| Compound | Space group | Case | Theory | Remark | Result | expt. |
|---|---|---|---|---|---|---|
| IrLa₂Te | R3̄m | - | PBEsol | - | density of states within about 0.2 eV of the Fermi level 0.606 states/eV per atom; mean Fermi velocity 4.479 10⁵ m/s; shear modulus (Hill average) 30.70 GPa; Young's modulus (Hill average) 80.46 GPa; elastic constant C11 111.4 GPa; elastic constant C12 45.48 GPa | - |
| Mo₅Al | Cmmm | - | HSE06 | without LO-TO splitting | top optical phonon 380 cm⁻¹ | - |
| ZrNbWPd | Immm | +2% uniaxial strain along [010], other dimensions held | HSEsol | - | density of states within about 0.2 eV of the Fermi level 0.625 states/eV per atom; energy relative to the unstrained cell 5.627 meV/atom; uniaxial stress, positive in tension 4.932 GPa | - |
| ordered Sn₀.₅Ge₀.₅O₂ | I4̄m2 | biaxially strained by -1.6% in the (001) plane | MACE-MPA-0+D3(BJ) (machine-learned potential) | - | energy relative to the unstrained cell 4.662 meV/atom; mean in-plane stress, positive in tension -3.788 GPa | - |
| AuCl | I4₁/amd | (001)-plane biaxial strain: +3%, cell clamped out of plane | optB88-vdW | - | calculated band gap 1.88 eV | - |
| VPdS2 | R-3m | - | AM05 | - | volume 15.1 Å³ per atom | - |
| Hf3Ti2In | Cmmm | at 6 GPa | HSE06 | - | lowest optical phonon at the zone centre (negative if imaginary) 99.79 cm⁻¹ | - |
| TaSi₂ | Fddd | sheared by +4.5% between the [100] and [001] axes | SevenNet-0 (machine-learned potential) | - | lowest optical phonon at the zone centre (negative if imaginary) 93.35 cm⁻¹ | - |
| RbCdYBr3Cl3 | P1 | - | PET-MAD-S 1.6 (machine-learned potential) | - | transverse speed of sound in a polycrystal 1.256 km/s; elastic Debye temperature 127.7 K | - |
| TaGaO₄ | C2/m | - | rVV10 | doubtful: it includes the strain energy of another functional's geometry | energy of formation -2.57 eV per atom | - |
| GaAl₃P₂As₂ | Amm2 | - | PBEsol | - | lowest optical phonon at the zone centre (negative if imaginary) 72.26 cm⁻¹; mean electronic relative permittivity 9.612; long-wavelength refractive index (mean over directions) 3.100 | - |
| Zn₂RhTi₃ | P4mm | - | HSE06 | - | density of states within about 0.2 eV of the Fermi level 0.419 states/eV per atom | - |
| Mg2HgO3 | R-3m | - | LDA | doubtful: it includes the strain energy of another functional's geometry | energy of formation -2.25 eV per atom | - |
| hexagonal GaP | - | external pressure of 1.5 GPa | WC | - | volume 20.1 Å³ per atom | GaP (F-43m) at ambient pressure: volume 20.24 Å³/atom (diffraction) |
| In2BP3 | I-4m2 | - | PET-OMAD-S (machine-learned potential) | - | volume 20.0 Å³ per atom | - |
| SrCo2In2 | I4/mmm | - | PBEsol | - | lowest optical phonon at the zone centre (negative if imaginary) 29.03 cm⁻¹ | - |